First-principles data

PBEsol run on W2N [P-31m] finished: E_f = -0.18 eV atom⁻¹; vs experiment: W2N (Fm-3m): formation enthalpy = -17.2 kcal/mol (298 K)
MACE-MPA-0 (machine-learned potential) run on GeSi3C3Sn [P3m1], uniaxial strain ε = -1% along [1-100] (remark: doubtful: it relaxed to a cell whose proportions differ from the given one's by over 8%) finished: energy difference ΔE with respect to the unstrained lattice = 0.579 meV/atom, σ (uniaxial, tension positive) = -1.298 GPa
rev-vdW-DF2 run on Ga2SeTe2 [R-3m] finished: E_f = -0.22 eV atom⁻¹
AM05 run on CsCo2As2 [I4/mmm] finished: average DOS within approximately ±0.2 eV of the Fermi level = 0.530 states/eV per atom
SevenNet-l3i5 (machine-learned potential) run on Ba2LaNbO6 [C2/m] finished: atomic volume = 16.7 Å^3/atom; vs experiment: volume = 15.61 Å³/atom (300 K, diffraction)
r2SCAN run on Heusler TiFe2Sn [Fm-3m], -2.4% biaxial strain parallel to (001) finished: lowest q = 0 optical phonon frequency ν_opt (minus sign if imaginary) = 230.4 cm-1
SevenNet-0 (machine-learned potential) run on ordered HfRuAs0.5P0.5 [P-6] (remark: without LO-TO splitting) finished: maximum zone-center phonon frequency (no LO-TO splitting) = 322 cm-1
LDA run on SbVS4 [P63/mmc], magnetic ordering: ferromagnetic finished: average DOS within approximately ±0.4 eV of the Fermi level = 0.625 states/eV per atom, spin polarization near EF = 30.29 %, maximum site-projected spin moment = 0.944 μ_B
PET-OMat-S (machine-learned potential) run on NbGaBi [Cc] finished: lowest q = 0 optical phonon frequency ν_opt (minus sign if imaginary) = 47.29 cm-1
PBE run on TaVS5 [I4mm], at 1 GPa finished: atomic volume = 31.4 Å^3/atom
LDA run on HfNbV2O8 [P2/m], (001)-plane biaxial strain: +4.5%, cell clamped out of plane finished: avg. NN distance rNN = 1.992 angstrom, min. Hf–1NN distance = 2.073 angstrom, longest Hf–X distance (X = first-shell neighbor) = 2.148 angstrom
LDA run on ordered Sn0.3Ge0.3Si0.4 [Imm2] finished: Debye characteristic temperature from elastic data = 348.6 K
PBE+D3(BJ) run on InGaPSb [P3m1], +2.4% biaxial strain in the (0001) plane finished: energy difference ΔE with respect to the unstrained lattice = 11.45 meV/atom, direction-averaged in-plane stress σip (positive for tension) = 2.886 GPa
PBE run on Ba2Ca3FeAl8 [R3m] finished: maximum site-projected spin moment = 2.360 μ_B
PBEsol run on YAl2N3 [Cmc21], -2% uniaxial strain along [010] finished: me* = 0.60 mₑ
PET-OMAD-S (machine-learned potential) run on RuPdNi2Si4 [Pm], uniaxially strained by +2.25% along [010], zero transverse strain finished: energy difference ΔE with respect to the unstrained lattice = 3.968 meV/atom, σ (uniaxial, tension positive) = 4.168 GPa
r2SCAN run on Hf4Ti3N7 [R-3m], uniaxial strain ε = +1.5% along [0001] finished: atomic volume = 10.8 Å^3/atom
r2SCAN run on FePtNi [P3m1], +1% biaxial strain parallel to (0001) finished: calculated band-gap energy = 0.00 eV
PBEsol run on ZrVMoSi6 [P2] finished: mass per unit volume = 5.366 g/cm3, avg. NN distance rNN = 2.519 angstrom, lattice parameter along the a axis = 4.700 angstrom, cell length b = 6.497 angstrom, unit-cell parameter c = 4.721 angstrom, interaxial angle β in the conventional cell = 119.2 °
vdW-DF run on Li2Mn3NbO8 [C2/m] finished: atomic volume = 11.5 Å^3/atom
HSE06@PBE run on ordered Ge0.5Si0.5O2 [Pmmm] finished: calculated minimum vertical band gap = 4.527 eV
MACE-MPA-0 (machine-learned potential) run on Pb2SnS2Se [I4mm], uniaxial strain ε = +1% along [100] finished: atomic volume = 27.7 Å^3/atom
PBEsol run on K2AuAs [Cmcm], +2% biaxial strain parallel to (001) (remark: doubtful) finished: mean clamped-ion dielectric constant = 7.904, n∞ (orientational average) = 2.811
PBE run on laffittite (AgHgAsS3) finished: hole effective mass (harmonic mean over directions) = 0.973 mₑ
PBE run on wurtzite CdSe [P63mc] finished: calculated band-gap energy = 0.55 eV; vs experiment: band gap = 1.75 eV (hexagonal)
PBE run on Sn3Pb3Si2 [Pmm2] finished: calculated band-gap energy = 0.00 eV
PBEsol run on TiCo6Al6 [P6/mmm] finished: mass per unit volume = 5.758 g/cm3, avg. NN distance rNN = 2.443 angstrom, lattice parameter along the a axis = 4.857 angstrom, unit-cell parameter c = 7.952 angstrom, mean distance between the Al site and its first-shell neighbors = 2.483 angstrom
PBEsol run on hcp Ti, uniaxial strain ε = +4.5% along [11-20] finished: atomic volume = 16.8 Å^3/atom; vs experiment: unstrained Ti (P63/mmc): volume = 17.66 Å³/atom (diffraction)
r²SCANh run on Lu2GaScO6 [P-6m2], uniaxial strain ε = +4.5% along [1-100] finished: calculated band-gap energy = 4.44 eV
r2SCAN run on KScNb2O6 [P4/mmm] finished: atomic volume = 12.6 Å^3/atom
PBE run on VS2, sheet, in the unit cell of SnS2 finished: average DOS within approximately ±0.2 eV of the Fermi level = 1.249 states/eV per atom, spin polarization near EF = 97.86 %, maximum site-projected spin moment = 1.251 μ_B
PBE run on RuCo4Cu [C2/m], uniaxial strain ε = +1.2% along [100] finished: net spin moment = 1.04 μB/atom